With PBEsol, we obtain for ScHfFe4 [F-43m] (-1.5% biaxial strain in the (110) plane) a volume per atom of 13 Å³/atom.
With SevenNet-0 (machine-learned potential), we obtain for Al3BP2As2 [Pmm2] a Hill-averaged shear modulus GH of 35.52 GPa and a Young's modulus (Voigt–Reuss–Hill average) of 93.37 GPa.
Calculations on Ba2SnPbO6 [Fm-3m] with PET-MAD-S 1.6+D3(BJ) (machine-learned potential) (remark: without LO-TO splitting) yield a highest-frequency Γ mode without LO–TO splitting of 731 1/cm.
Calculations on W2Mo2Se7Te [Pm] (+2% biaxial strain parallel to (001)) with GFN1-xTB (tight binding) yield a volume per atom of 20 Å³/atom.
Experiment gives InP (F-43m) a volume of 25.41 Å³/atom (diffraction). With PET-OMAD-S (machine-learned potential), we obtain for wurtzite InP a volume per atom of 25 Å³/atom.
With CHGNet 0.3.0 (machine-learned potential), we obtain for MnCoPd3Ni3 [P-4m2] (-2% biaxial strain in the (001) plane) an E_strain of 4.241 meV atom⁻¹ and an average in-plane stress (σxx + σyy)/2 (tensile > 0) of -2.602 GPa.
Experiment gives SrCl2 (Fm-3m) a shear modulus of 14.41 GPa (fluorite, 298 K, Hill average of single-crystal constants, Brillouin scattering elastic constants), a C11 of 70.2 GPa, a C12 of 16.4 GPa and a C44 of 9.72 GPa (195 K, ultrasonic pulse echo). With r²SCAN, we obtain for cubic SrCl2 a Hill-averaged shear modulus GH of 15.37 GPa, a Young's modulus (Voigt–Reuss–Hill average) of 40.61 GPa, a stiffness matrix element C11 of 74.05 GPa, a stiffness matrix element C12 of 19.75 GPa and a stiffness matrix element C44 of 10.30 GPa.
Calculations on LaBiFe2O6 [R32] (under 7.5 GPa pressure) with LAK yield a near-Fermi-level density of states (DOS, window half-width ≈ 0.2 eV) of 0.269 states/eV per atom, a spin polarisation near the Fermi level of -29.80 % and a maximum site-projected spin moment of 3.922 μ_B.